Computed values

At the SCAN level, Si3C2Ge (Pmm2) shows a calculated E_gap of 0.00 eV.
At the PBEsol level, S4SnTi (Imma, no. 74) (sheared by +5.4% between the [010] and [001] axes) shows a calculated E_gap of 0.00 eV.
At the rev-vdW-DF2 level, WMo3Se2Te6 (Cm) (-1.5% uniaxial strain along [010], other dimensions held) shows a calculated E_gap of 0.67 eV.
At the PBEsol level, Sc2In2Al3N7 (R3m) (-1.5% biaxial strain in the (0001) plane) shows a calculated E_gap of 0.69 eV.
At the LDA (VWN) level, W2C (P-31m) shows a calculated E_gap of 0.00 eV. As measured, W2C (hexagonal) has a band gap of 0 eV (a metal, no gap).
At the RPBE level, AsF5 (I4/m) shows a calculated E_gap of 3.81 eV.
According to PBEsol, N6NbTi5 (C2/m, no. 12) (+3% equibiaxial strain in (001), other strain components zero) has a calculated E_gap of 0.00 eV.
According to PW91, Al2NiRh (P4/mmm, no. 123) ([001] axis strained by +2.4%, remaining dimensions unchanged) has a calculated E_gap of 0.00 eV.
According to HSE06@PBE, hafnium oxide (P4_2/nmc, no. 137) (-3% equibiaxial strain in (001), other strain components zero) has a calculated E_gap of 6.34 eV. As measured, unstrained HfO2 (phase not stated) has a band gap of 5.8 eV (approximate value).
At the PBE level, BiFe2LaO6 (R3, no. 146) (under biaxial strain of +2% in the (0001) plane) shows a calculated E_gap of 0.83 eV. Measurements on unstrained BiFe2LaO6 (orthorhombic perovskite, Pnma) find a band gap of 2.17 eV (ceramic, UV-Vis-NIR diffuse reflectance).
At the r2SCAN level, barium stannate (Pm-3m, no. 221) (using the BaFeO3 cell parameters) shows a calculated E_gap of 3.62 eV. Experiment gives BaSnO3 (cubic perovskite, Pm-3m) a band gap of 2.99 eV (single crystal, 298 K, indirect, melt-grown, undoped, optical absorption).
According to PBE0, KO6ScTi2 (Pmm2, no. 25) has a calculated E_gap of 5.42 eV.
At the r2SCAN level, Hf3O10Zr2 (I4/mmm, no. 139) (under biaxial strain of -1.5% in the (001) plane) shows a calculated E_gap of 3.85 eV.
At the PBEsol level, GaPt3 (Pm-3m, no. 221) (using the Fe3Ga cell parameters) shows a calculated E_gap of 0.00 eV.
According to PBE0, strontium titanate (P6_3/mmc, no. 194) (+3.6% equibiaxial strain in (0001), other strain components zero) has a calculated E_gap of 3.94 eV. Measurements on unstrained SrTiO3 (cubic perovskite, Pm-3m) find a band gap of 3.1 eV.
At the PBE0@PBE level, AlAs2Ga2Sb (Imm2, no. 44) shows a calculated E_gap of 1.37 eV.
According to PBEsol, BaBiClMg (P4/nmm, no. 129) has a calculated E_gap of 0.00 eV.
At the PBE level, Cu3Ni3Sn2 (Amm2, no. 38) (under biaxial strain of +3.6% in the (001) plane) shows a calculated E_gap of 0.00 eV.
At the PBEsol level, CuIn2Pd3Sn2 (Pmm2, no. 25) shows a calculated E_gap of 0.00 eV.
According to MS2, CdO4Sn3 (Cm, no. 8) has a calculated E_gap of 0.70 eV.
At the HSE06@PBE level, Br3Cl3Cs2Sn2 (P4mm, no. 99) (under biaxial strain of -0.8% in the (110) plane) shows a calculated E_gap of 0.95 eV. As measured, unstrained CsSnCl1.5Br1.5 (alloy, Pm-3m) has a band gap of 2.26 eV (diffuse reflectance).
At the PBEsol level, Cr2NiSe4 (Fd-3m, no. 227) ([001] axis strained uniaxially by +1.5%) (remark: doubtful) shows a calculated E_gap of 0.00 eV.
According to revTPSS, MgPb (P-6m2, no. 187) has a calculated E_gap of 0.00 eV.
According to PBE, NbSe4W (P-6m2, no. 187) (using the NbWS4 cell parameters) has a calculated E_gap of 0.00 eV.